Computed values

Calculations on CaHg2B6O12 (space group C2) with HSE yield a high-frequency relative permittivity of 2.77, a wavenumber of the lowest optical phonon at the Γ point of 25 cm-1 and a maximum phonon frequency ω_max at Γ (with NAC) of 1600 cm-1.
With r²SCAN, we obtain for RbLuS2 (space group R-3m) a calculated electronic band gap of 2.67 eV. Experiment gives RbLuS2 (R-3m) a band gap of 4.0 eV (doped, band edge in photoluminescence excitation).
Calculations on LuPdSn (space group P-62m) (element: Sn) with r2SCAN, harmonic yield a r2SCAN rms vibrational amplitude of Sn per Cartesian direction at 298 K of 0.079 Å.
Calculations on ScMnCo3Si (space group P3m1) with r²SCAN yield a magnetization M of 0.83 μB per atom.